At the PBE level, CrSi2B2 in Pnnm shows a calculated bandgap energy of 0.00 eV.
At the HSE06 level, cubic cobaltosic oxide shows a calculated bandgap energy of 3.37 eV.
At the DD-r2SCANH with spin-orbit coupling level, trigonal LuCuSe2 in No. 156 shows a calculated bandgap energy of 2.05 eV.
At the r²SCAN level, Ti3SnB4 in Pmmm (no spin) shows a calculated bandgap energy of 0.00 eV.
According to DD-r2SCANH, rhombohedral Li7N2Cl in No. 166 has a calculated bandgap energy of 3.39 eV.
According to HSEsol, TlGaF4 in P4/mbm has a calculated bandgap energy of 5.36 eV.
At the r²SCAN level, tetragonal barium metaphosphate (BaP2O6) in No. 122 shows a calculated bandgap energy of 5.83 eV.
According to HSE06, triclinic dilithium oxalate (Li2C2O4) in No. 2 has a calculated bandgap energy of 5.13 eV.
At the DD-r2SCANH with spin-orbit coupling level, Cs3RbAl4Cl16 in Pm shows a calculated bandgap energy of 9.19 eV.
At the HSE06 level, tetragonal Na2PdH6 in No. 136 shows a calculated bandgap energy of 3.77 eV.
At the r²SCAN level, tetragonal Li2MnO2 in No. 137 shows a calculated bandgap energy of 2.33 eV.
According to DD-r2SCANH with spin-orbit coupling, tetragonal KInSe2 in No. 122 has a calculated bandgap energy of 2.94 eV. Experimentally, KInSe2 (C2/c) has an optical gap of 2.71 eV (at an unstated temperature, from a Tauc plot of absorption, on a film).